Computed values

Calculations on Sr3Al2As4 (space group C2/c) (biaxially strained by +1.5% in the (100) plane, cell otherwise fixed) with r²SCAN (remark: without LO-TO splitting) yield a maximum zone-center phonon frequency (no LO-TO splitting) of 335 cm⁻¹. Calculations on HfNbV2C4 (space group Cmmm) with PET-MAD-S 1.6 (machine-learned potential) yield a G_VRH of 155.3 GPa, a Young's modulus (Voigt–Reuss–Hill average) of 387.2 GPa, a Voigt-Reuss-Hill Poisson ratio ν_VRH of 0.247, a longitudinal wave velocity of the polycrystalline aggregate of 7.463 km s⁻¹, a vt (polycrystal) of 4.327 km s⁻¹ and a θD^el of 652.0 K. With GGA-PBEsol, we obtain for FeB (space group P-6m2) (+2.25% biaxial strain in the (11-20) plane) a V/N of 8.2 A^3/atom. Experimentally, unstrained FeB (Pnma) has a volume of 8.23 Å³/atom (300 K, diffraction). With MACE-MPA-0 (machine-learned potential), we obtain for In2Al2PSb3 (space group R3m) a formation energy per atom of -0.16 eV per atom. Calculations on ordered InTe0.5Se0.5 (space group P4mm) with optB88-vdW yield a V/N of 29.6 A^3/atom. With HSE, we obtain for TiRu3C2N2 (space group I4/mmm) an average DOS within approximately ±0.2 eV of the Fermi level of 0.594 states/eV per atom. With mBEEF, we obtain for TiTa2Nb5 (space group I4/mmm) an average DOS within approximately ±0.2 eV of the Fermi level of 1.511 states/eV per atom. Calculations on strontium zincate (space group Pnma) (at p = 8 GPa) with B3LYP yield a theoretical E_gap of 4.36 eV. Experimentally, SrZnO2 (Pnma) has a band gap of 3.95 eV (nanostructure, optical absorption edge). Calculations on ordered InSb0.25P0.75 (space group P-43m) with PET-OMAD-S (machine-learned potential) yield a V/N of 27.5 A^3/atom. With r²SCAN, we obtain for In2GaAlAs3P (space group Cm) (+2% isotropic strain within the (001) plane) a lowest zone-center optical phonon frequency (negative if imaginary) of 56.22 cm⁻¹. With r²SCAN, we obtain for NbRuSi2 (space group P4/nmm) an average DOS within approximately ±0.2 eV of the Fermi level of 0.581 states/eV per atom. Calculations on Cs2NaInI4 (space group P2/m) (biaxially strained by +3% in the (001) plane, cell otherwise fixed) with GGA-PBEsol (remark: without LO-TO splitting) yield a maximum zone-center phonon frequency (no LO-TO splitting) of 98 cm⁻¹. Calculations on Zn3CdGa2P2N8 (space group P1) with PET-MAD-S 1.6 (machine-learned potential) yield a lowest zone-center optical phonon frequency (negative if imaginary) of 105.8 cm⁻¹. With TM, we obtain for PdPtS2 (space group I4_122) (remark: doubtful: the gap is so narrow that the bands may be crossed or inverted) a theoretical E_gap of 0.09 eV. With r²SCAN, we obtain for CaFe2S4 (space group I4/m) a net magnetic moment μ of 0.00 Bohr magnetons per atom. Calculations on W2PbP (space group Cmm2) with PET-OMAD-S (machine-learned potential) yield a max. Γ phonon freq. (computed cell) of 347.4 cm⁻¹. With rev-vdW-DF2, we obtain for AuGaSn (space group F-43m) a V/N of 22.6 A^3/atom. Calculations on BaCu2GeS4 (space group P3_121) (-0.8% isotropic strain within the (0001) plane) with r²SCAN yield a V/N of 21.4 A^3/atom. Experiment gives unstrained BaCu2GeS4 (P31) a volume of 21.65 Å³/atom (diffraction). With r²SCAN, we obtain for CsZnAs (space group P-6m2) a formation energy per atom of -0.57 eV per atom. Calculations on Mg2PdO4 (space group Cmmm) with r²SCAN yield a hole effective mass (harmonic mean over directions) of 1.913 m₀. With HSE06@PBE, we obtain for ZnCd2SeTe2 (space group P3m1) a theoretical E_gap of 0.76 eV. Calculations on WAg2Ni (space group P4/mmm) with r²SCAN (remark: without LO-TO splitting) yield a maximum zone-center phonon frequency (no LO-TO splitting) of 251 cm⁻¹. Calculations on NaCdAs (space group F-43m) with SCAN+rVV10 yield a V/N of 22.9 A^3/atom. Experimentally, NaCdAs (Pnma) has a volume of 22.71 Å³/atom (diffraction). With r²SCAN, we obtain for Mg3SnO (space group Pm-3m) (using the Mg3GeO cell parameters) a lowest zone-center optical phonon frequency (negative if imaginary) of 193.5 cm⁻¹. With GGA-PBEsol, we obtain for MgCd5S6 (space group Cm) (-3.6% isotropic strain within the (010) plane) (remark: doubtful) a relative permittivity εr (electronic contribution, averaged over directions) of 5.915 and an orientationally averaged refractive index in the long-wavelength limit of 2.432. With GGA-PBEsol, we obtain for CaZnAuAl (space group Cmc2_1) a bulk resistivity at room temperature of 17.5 uOhm cm. With HSE, we obtain for dilithium oxide (space group P4_2/mnm) (initial symmetry Pnnm) a theoretical E_gap of 5.10 eV. When Li2O (Fm-3m) is measured, the band gap is 8.0 eV (single crystal). With GGA-PBEsol, we obtain for Hf2ZrGa3Al6 (space group Fmmm) (at p = 6 GPa) a V/N of 16.2 A^3/atom. Calculations on Sr2CoO3 (space group Immm) (using the Ca2CoO3 cell parameters) with GGA-PBEsol (remark: without LO-TO splitting) yield a maximum zone-center phonon frequency (no LO-TO splitting) of 765 cm⁻¹. With DD-r²SCANH, we obtain for Li2InBr3 (space group P-4m2) (at p = 4 GPa) a theoretical direct gap Eg,dir of 4.725 eV. With r²SCAN, we obtain for HgCd3S3Se (space group R3m) a conduction-band effective mass of 0.09 m₀. Calculations on NaTlS2 (space group P-6m2) with TPSSh yield a V/N of 27.7 A^3/atom.